First-principles data

Q: What does GGA-PBEsol give for KLaRu2O6 (space group Amm2, #38) (+4.5% biaxial strain in the (001) plane, other dimensions held)?
A: The lowest zone-center optical phonon frequency (negative if imaginary) is 84.63 cm-1.

Task: estimate the PW91 result for Hf4WSi5 (space group R-3m, #166) (at 3 GPa).
Answer: D(E) averaged from about 0.2 eV below to about 0.2 eV above EF 0.288 states/eV per atom

Q: What does GFN1-xTB (tight binding) give for AlB4N5 (space group R3m)?
A: The second-order elastic constant C13 is 120.2 GPa, the second-order elastic constant C33 is 653.0 GPa, the second-order elastic constant C44 is 172.2 GPa, the isotropic Poisson ratio (VRH) is 0.209, the HV (empirical estimate) is 31.87 GPa and the polycrystalline longitudinal sound velocity is 13.07 km/s.

Q: What does PET-OMat-S (machine-learned potential) give for CoNiGe2 (space group Pmc2_1, #26)?
A: The E_f is -0.26 eV per atom.

Task: estimate the LDA result for HfWO4 (space group P4/mmm, #123).
Answer: D(E) averaged from about 0.2 eV below to about 0.2 eV above EF 0.676 states/eV per atom

Task: estimate the GGA-PBE result for NiCoAl (space group F-43m, #216) (-2.25% biaxial strain in the (001) plane, other dimensions held).
Answer: theoretical energy band gap 0.00 eV

Task: estimate the PET-OMat-S (machine-learned potential) result for NaLiSb2F12 (space group R-3m, #166) (-0.8% biaxial strain in the (10-10) plane).
Answer: E_strained − E_unstrained 0.269 meV per atom and direction-averaged in-plane stress σip (positive for tension) -0.313 GPa

Task: estimate the GGA-PBEsol result for TaC (space group Fm-3m, #225) (on the lattice of ZrC).
Answer: D(E) averaged from about 0.2 eV below to about 0.2 eV above EF 0.373 states/eV per atom and average band velocity magnitude at EF 8.473 10⁵ m/s

Q: What does RPBE give for ordered In0.5Ga0.5 (space group C2/m, #12)?
A: The E_f is 0.04 eV per atom.

Q: What does PET-MAD-S 1.6+D3(BJ) (machine-learned potential) give for ordered In0.5Sc0.5N (space group P-4m2, #115)?
A: The V/N is 15.0 Å3/atom.

Q: What does GGA-PBEsol give for a two-dimensional crystal of WSSe (+1% uniaxial strain along a shortest lattice vector)?
A: The hole effective mass mh* harmonically averaged over directions is 0.419 m₀, the E_strained − E_unstrained is 1.066 meV per atom and the uniaxial stress (tension positive) is 1.316 N/m.

Task: estimate the GGA-PBE result for SrAl2HfO6 (space group Imm2, #44) (remark: doubtful: it includes the strain energy of another functional's geometry).
Answer: E_f -3.10 eV per atom

Q: What does GGA-PBEsol give for Y10Ge3Si3 (space group P-62m) (-2.25% uniaxial strain along [0001])?
A: The theoretical energy band gap is 0.00 eV.

Task: estimate the LDA result for Sn5Ge3O8 (space group Cm) (at 1 GPa).
Answer: V/N 15.3 Å3/atom

Task: estimate the GGA-PBEsol result for Ti3SiO8 (space group C2/m, #12) (+1% biaxial strain in the (001) plane).
Answer: longest O bond length in the first coordination shell 1.980 angstrom and strain perpendicular to the (001) plane -1.157 %

Q: What does PET-MAD-S 1.6 (machine-learned potential) give for rock-salt TiN (space group Fm-3m, #225) (+3% biaxial strain in the (001) plane, other dimensions held)?
A: The E_strained − E_unstrained is 31.40 meV per atom and the direction-averaged in-plane stress σip (positive for tension) is 16.26 GPa.

Task: estimate the GGA-PBE result for LuMn6GaGe5 (space group P6mm, #183).
Answer: V/N 14.4 Å3/atom

Q: What does GGA-PBEsol give for MgCd2Te3 (space group Immm)?
A: The unit-cell parameter a is 4.215 angstrom, the b-axis length is 5.976 angstrom, the cell length c is 12.73 angstrom, the mass density is 6.542 g cm⁻³ and the average distance from each atom to its closest neighbor is 2.975 angstrom.

Experimentally, Si3N4 (P63/m) has a highest zone-centre phonon of 1047 cm⁻¹ (Raman).
Q: What does GGA-PBE give for willemite-II Si3N4 (space group I-43d, #220) (remark: without LO-TO splitting)?
A: The highest phonon wavenumber at q = 0 (without LO–TO splitting) is 906 cm-1.

Task: estimate the PET-OMat-S (machine-learned potential) result for Ga3In2PAs4 (space group R3m, #160).
Answer: polycrystalline shear modulus in the Voigt-Reuss-Hill approximation 31.12 GPa, E_Hill 78.60 GPa, second-order elastic constant C11 99.43 GPa, second-order elastic constant C12 34.48 GPa, second-order elastic constant C13 28.70 GPa and second-order elastic constant C33 114.6 GPa

Task: estimate the r²SCAN+rVV10 result for CuSn3O4 (space group P4mm, #99) (+3% biaxial strain in the (001) plane, other dimensions held).
Answer: D(E) averaged from about 0.2 eV below to about 0.2 eV above EF 0.228 states/eV per atom, E_strained − E_unstrained 19.44 meV per atom and direction-averaged in-plane stress σip (positive for tension) 6.260 GPa

Task: estimate the PW91 result for BaSb2O6 (space group P-31m, #162) (+2.4% biaxial strain in the (0001) plane, other dimensions held) (remark: without LO-TO splitting).
Answer: highest phonon wavenumber at q = 0 (without LO–TO splitting) 591 cm-1

Task: estimate the PBEsol+D3 result for CaAl2Si2 (space group P-3m1, #164) (+2% biaxial strain in the (0001) plane).
Answer: D(E) averaged from about 0.2 eV below to about 0.2 eV above EF 0.169 states/eV per atom, E_strained − E_unstrained 8.268 meV per atom and direction-averaged in-plane stress σip (positive for tension) 3.046 GPa

Q: What does PBE+D3(BJ) give for KAgGeF6 (space group F-43m, #216)?
A: The V/N is 17.4 Å3/atom.

Task: estimate the GGA-PBE result for Hf4CN3 (space group Cmmm, #65) (-1% biaxial strain in the (001) plane).
Answer: V/N 11.8 Å3/atom

Q: What does GGA-PBEsol give for a two-dimensional crystal of ZnGeCl6?
A: The E_vac − E_CBM is 4.98 eV.

Task: estimate the GGA-PBEsol result for Cu2TlSe2O10 (space group C2/m, #12) (+3% biaxial strain in the (001) plane).
Answer: V/N 15.2 Å3/atom

When unstrained SrTiO3 (cubic perovskite, Pm-3m) is measured, the highest zone-centre phonon is 546 cm⁻¹ (earlier experimental reports).
Task: estimate the GGA-PBE result for SrTiO3 (space group Amm2, #38) (-3% uniaxial strain along [001]) (remark: without LO-TO splitting).
Answer: highest phonon wavenumber at q = 0 (without LO–TO splitting) 543 cm-1

Q: What does CHGNet 0.3.0 (machine-learned potential) give for InGaZnO4 (space group R3m, #160) (+2% biaxial strain in the (0001) plane, other dimensions held)?
A: The E_strained − E_unstrained is 9.070 meV per atom and the direction-averaged in-plane stress σip (positive for tension) is 5.629 GPa.

Q: What does GGA-PBE give for In4GaPSb4 (space group Cm, #8) (+2% biaxial strain in the (010) plane)?
A: The longest Sb bond length in the first coordination shell is 2.934 angstrom and the strain perpendicular to the (010) plane is -1.134 %.

Q: What does LAK give for c-Na3SbS4?
A: The conduction-band effective mass is 0.92 m₀.

Q: What does LDA give for TaVN (space group P4/nmm, #129)?
A: The theoretical energy band gap is 0.00 eV.